Computed values

Within Boltzmann equation in r²SCAN, Pd12Cu6Te (space group R-3) is found to have a r2SCAN BTE coherent share of κ_lat at room temperature of 31.25 % and a r2SCAN Boltzmann-equation mean phonon linewidth relative to frequency at room temperature of 4.14 %.
Within strained cells' levels (r²SCAN, without spin-orbit coupling), sulvanite Cu3NbTe4 (temperature: 600, bands: hse06, carriers: holes, doping: 19) is found to have a hole deformation potential Ξh of 1.0 eV.
Within DFT (r2SCAN), pyrochlore Pt2In2O7 is found to have a volume per atom of 11 Å³ per atom.
Within PBEsol, with the gap widened to HSE06's, Cd3BeTe4 (space group P-43m) is found to have a high-frequency dielectric constant with the band gap corrected to the HSE06 value of 7.2 and a static dielectric constant with the band gap corrected to the HSE06 value of 10.0.
LiAgCl4 (space group C2/c) was studied in rev-vdW-DF2, where its density ρ equals 3.19 g/cc and its energy above the lowest-energy combination of other phases equals 8 meV/atom.
NpRu6Al5 (space group Cmmm) was studied in DFT (r2SCAN), where its G equals 87 GPa and its modulus of elasticity in tension equals 229 GPa.
HoTi2Ga4 (space group I4/mmm) was studied in DFT (r2SCAN), where its bulk elastic modulus equals 104 GPa.
Within a fit to the RPA's screening (on r²SCAN's bands), Be2Si2As3P (space group C2) is found to have an inverse screening radius of 1.25 Å⁻¹.
AgAlTe2 (space group I-42d) was studied in HSE06 with spin-orbit coupling where it matters, averaged at 300 K, over all directions, where its average hole effective mass (HSE06) equals 0.53 m_0.
Sc2GeO5 (space group C2/c) was studied in hybrid DFT (HSE06), where its calculated Eg equals 6.2 eV.
Ni2Ge3O8 (space group R-3m) (temperature: 300) was studied in Boltzmann equation in r²SCAN+U, where its average frequency-normalised phonon broadening at room temperature from r2SCAN+U Boltzmann transport calculations equals 1.60 % and its relative contribution of phonon coherences to the lattice thermal conductivity at room temperature (BTE, r2SCAN+U) equals 2.87 %.
The (301) face of NdMg4Ga2 (space group P4_2/mnm) was studied in DFT (r2SCAN), where its surface formation energy equals 0.9 J m⁻².
Ag6SiO4(SO4) (space group I4_1/amd) was studied in DFT (r2SCAN), where its density ρ equals 6.39 g/cc, its energy above the lowest-energy combination of other phases equals -13 meV/atom and its E_coh equals 4.05 eV atom⁻¹.
Within rev-vdW-DF2, Th2OsBr2 (space group R-3m) is found to have a density ρ of 8.99 g/cc, an energy above the lowest-energy combination of other phases of -37 meV/atom and a DOS at EF of 0.24 per eV per atom.
ZrNi5B2 (space group Amm2) was studied in DFT (r2SCAN), where its density ρ equals 8.02 g/cc, its energy above the lowest-energy combination of other phases equals 144 meV/atom, its E_coh equals 5.49 eV atom⁻¹ and its DOS at EF equals 0.40 per eV per atom.
In the lab, CuCd2InSe4 (alloy, F-43m) shows a band gap of 1.05 eV. Within HISS, CuCd2InSe4 (space group I-42m) is found to have a HISS-predicted energy gap of 1.42 eV and a calculated HISS minimum direct gap minus fundamental gap of 0.00 eV.